DFT results

Q: What does HSE06 give for La4Sc3InO12 in P-1?
A: The calculated lowest direct band-gap energy E_dir is 6.141 eV.

Q: What does r2SCAN give for moganite (SiO₂) in C2/c, no. 15 (biaxially strained by -1.6% in the (010) plane)?
A: The calculated lowest direct band-gap energy E_dir is 6.845 eV.
In the lab, unstrained SiO2 (P42/mnm) shows an optical gap of 8.75 eV (single crystal, 290 K, optical absorption threshold).

Q: What does r2SCAN0 give for C8H4Cr2Te8P2 in Cmce?
A: The calculated lowest direct band-gap energy E_dir is 1.894 eV.

Task: estimate the GW (G₀W₀@r2SCAN) result for ordered Mg₀.₄Zn₀.₆S₀.₂Se₀.₈ in R3m, no. 160.
Answer: calculated lowest direct band-gap energy E_dir 2.949 eV